Task: estimate the r2SCAN+D3 result for YAG (Y3Al5O12) in Ia-3d.
Answer: isotropic shear modulus 115 GPa, isotropic Young's modulus 287 GPa, isotropic Poisson's ratio 0.249, elastic constant C11 343 GPa, elastic constant C12 115 GPa and elastic constant C13 115 GPa
In the lab, it shows a shear modulus of 113 GPa, a Young's modulus of 280 GPa (garnet, single crystal, average from measured elastic constants, Brillouin scattering), a Poisson's ratio of 0.25 (garnet, single crystal, average from measured elastic constants, Brillouin scattering), a C11 of 333.5 GPa (garnet) and a C12 of 110.7 GPa (ultrasonic velocities).

Q: What does RPBE give for cubic TiSrO₃ in #221?
A: The isotropic shear modulus is 102 GPa, the isotropic Young's modulus is 251 GPa, the isotropic Poisson's ratio is 0.233, the elastic constant C11 is 285 GPa, the elastic constant C12 is 92.5 GPa and the elastic constant C13 is 92.5 GPa.
As measured, it has a shear modulus of 117 GPa (cubic perovskite), a Young's modulus of 267 GPa, a Poisson's ratio of 0.23, a C11 of 316 GPa (cubic perovskite) and a C12 of 102 GPa (single crystal).